DFT results

Nb2PdNiZn2In2 (P-4m2, No. 115) by vdW-DF-cx -> mean atomic volume 16.2 Å3/atom
beta-GaN, -1.6% (001) biaxial strain by HSE06+BSE -> refractive index at 589 nm including excitonic effects 2.511 [measured: unstrained GaN (zincblende, F-43m): refractive index = 2.3 (at 1550 nm)]
AuNi2Zn (I-4m2) by MACE-MPA-0 (machine-learned potential) -> mean atomic volume 13.3 Å3/atom
LaS2 (lanthanum sulfide) (C2/m, No. 12) by HSE06 -> calculated smallest valence-to-conduction band gap at the same k-point 3.454 eV
CoFI (P21/m, No. 11) by r²SCAN+rVV10 -> net magnetization 1.00 μB/atom
Cs4GaBr5 (cesium gallium bromide) (I4, No. 79) by HSE06 (remark: without LO-TO splitting) -> top zone-centre optical mode 129 cm^-1
Al5NP3Sb (Cm) by PBEsol -> ΔH_f -0.49 eV/atom
Ga2TaNbO8 (gallium tantalum niobium oxide) (P2, No. 3) by r²SCAN+D3(BJ) (remark: doubtful) -> electron effective mass 1.19 m₀
zinc-blende CdSe (F-43m, No. 216), biaxially strained by -3% in the (110) plane, cell otherwise fixed by r²SCAN -> calculated band-gap energy 1.11 eV [measured: unstrained CdSe (zincblende, F-43m): band gap = 1.7 eV (300 K)]
SrCa2Zr3N6 (strontium calcium zirconium nitride) (C2/m, No. 12) by HSE03 -> aggregate compressional wave velocity V_P 7.994 km/s, polycrystalline shear wave velocity 4.873 km/s, Debye temperature from elastic wave velocities 670.5 K
Sr6Ag3Al2Sn intermetallic (C2, No. 5) by PBEsol -> B_0 29 GPa
AlB2P2Sb (P3m1, No. 156), in the GaB2P2Sb lattice by r²SCAN -> calculated band-gap energy 0.60 eV
La2ScInO6 (lanthanum scandium indium oxide) (R-3, No. 148), in the La2AlInO6 lattice by r²SCAN -> calculated band-gap energy 5.05 eV
Pt3Al intermetallic (Pm-3m, No. 221) by MEAM (force field) -> lowest zone-centre optic mode frequency (negative when imaginary) 128.8 cm^-1
W2N (tungsten nitride) (P63/mmc, No. 194), biaxially strained by +1.6% in the (0001) plane, cell otherwise fixed by PET-OMAD-S (machine-learned potential) -> lowest zone-centre optic mode frequency (negative when imaginary) 90.85 cm^-1
W3MoS5Se3 (P3m1, No. 156) by HSE06+D3(BJ) (remark: without LO-TO splitting) -> top zone-centre optical mode 497 cm^-1
Zr2CO (R-3m) by SevenNet-0 (machine-learned potential) (remark: without LO-TO splitting) -> top zone-centre optical mode 451 cm^-1
CsMgAgS2 (cesium magnesium silver sulfide) (Cmme, No. 67) by r²SCAN -> lowest zone-centre optic mode frequency (negative when imaginary) 32.19 cm^-1
Zr2Ag intermetallic (Immm, No. 71) by r²SCAN -> ΔH_f -0.11 eV/atom
ZrPtCu2 intermetallic (Cmcm, No. 63) by PBEsol -> mass per unit volume 11.35 g/cm³, average distance from each atom to its closest neighbor 2.566 Å, unit-cell edge length a 5.306 Å, lattice parameter b 10.78 Å, lattice parameter c 4.228 Å, Cu-site bond length averaged over the 12 nearest neighbours 2.791 Å
NaSr2LaSe4 (sodium strontium lanthanum selenide) (P2/m, No. 10) by mBJ -> harmonic mean of the directional hole effective masses 0.963 m₀
L12 FePd3 by LDA -> lowest zone-centre optic mode frequency (negative when imaginary) 138.3 cm^-1
NbIrRhPt intermetallic (Pmmm, No. 47) by r²SCAN -> calculated band-gap energy 0.00 eV
BaNb2O6 (barium niobium oxide) (Pbam, No. 55) by N12 -> mean atomic volume 13.6 Å3/atom [measured: BaNb2O6 (P21/c): volume = 13.86 Å³/atom (diffraction)]
CsRbI2 (P4/mmm) by HSE06 -> calculated band-gap energy 4.59 eV
MoAl2 (Cmmm) by SevenNet-l3i5 (machine-learned potential) -> G_H 42.97 GPa, Hill-averaged Young's modulus 116.9 GPa, Poisson's ratio ν_H in the Hill approximation 0.360, aggregate compressional wave velocity V_P 6.005 km/s, polycrystalline shear wave velocity 2.810 km/s, Debye temperature from elastic wave velocities 379.8 K
SrPt3Ga2 intermetallic (P6/mmm, No. 191) by PET-MAD-S 1.6 (machine-learned potential) -> B_0 129 GPa
KSeBiS (Cm, No. 8) by evGW0@r²SCAN -> calculated band-gap energy 1.63 eV
Ti2NbZn3 intermetallic (P4/mmm, No. 123) by PBEsol -> calculated band-gap energy 0.00 eV
CuPt-ordered GaAlAs2 (R3m), +1.5% biaxial strain in the (0001) plane by r²SCAN -> mean atomic volume 23.4 Å3/atom
rhombohedral LaGaO3 (R-3c, No. 167) by PET-OMat-S (machine-learned potential) -> mean atomic volume 12.2 Å3/atom [measured: volume = 11.91 Å³/atom (diffraction)]
RhPt5 (Cmmm), +3% biaxial strain in the (010) plane, other dimensions held by PBEsol -> density of states within about 0.2 eV of the Fermi energy 1.995 states/eV per atom, total energy per atom referenced to zero strain 47.22 meV atom⁻¹, mean in-plane stress σ_∥ (positive = tensile) 15.51 GPa